First-principles data

Formula, Space group, Case, Functional, Result, experiment
Cu37Ga9Si6, "R3m, #160", (11-20) slab, r²SCAN, surface energy 1.24 J/m², -
ZnP2N4, "I-42d, #122", -, r²SCAN, formation energy -0.41 eV per atom, -
AlGe2As, "I-42d, #122", -, HSE, magnetic moment 0.00 μB per atom, -
As2Te2Se, "P21/c, #14", "temperature: 600, bands: hse06, carriers: electrons, doping: 19", phonons at Γ and the response to a field (r2SCAN+rVV10), "static permittivity, as AMSET was given it 17.7; polar phonon's effective energy 12 meV", -
SrAl2C2, "P-3m1, #164", -, r²SCAN, volume 14.1 Å³ per atom, -
AZTS (Ag2ZnSnS4), "Pm, #6", -, r2SCAN+rVV10, magnetic moment 0.00 μB per atom, -
calcium dicarbide (CaC2), "P63/mmc, #194", -, HSE06+D3, "frequency of the strongest Raman line in HSE06 1950 cm⁻¹; scattering efficiency of the strongest Raman line above 50 cm⁻¹ in HSE06 584.5 10⁻⁹ per cm and steradian; scattering efficiency of all the Raman lines above 50 cm⁻¹, longitudinal ones aside, in HSE06 785.0 10⁻⁹ per cm and steradian; share of the strongest Raman line in the spectrum's area, in HSE06 74 %; highest vibration at Γ, without the longitudinal shift, in HSE06 1956 cm⁻¹", CaC2 (I4/mmm): highest zone-centre phonon 1860 cm⁻¹ (powder)
HgBe5I12, "C2, #5", temperature: 300, "Boltzmann equation in PET-MAD, on a structure that the potential relaxed and DFT didn't", "mean lattice thermal conductivity at 300 K by the Boltzmann equation in a learned potential 0.26 W/(m K); lattice thermal conductivity in its best direction at 300 K by the Boltzmann equation in a learned potential 0.40 W/(m K); lattice thermal conductivity in its worst direction at 300 K by the Boltzmann equation in a learned potential 0.17 W/(m K); ratio of the best direction's lattice thermal conductivity to the worst's at 300 K by the Boltzmann equation in a learned potential 2.30; mean lattice thermal conductivity with one isotope of each element at 300 K by the Boltzmann equation in a learned potential 0.26 W/(m K); mean width of the phonons, as a share of their frequency, at 300 K by the Boltzmann equation in a learned potential 5.00 %", -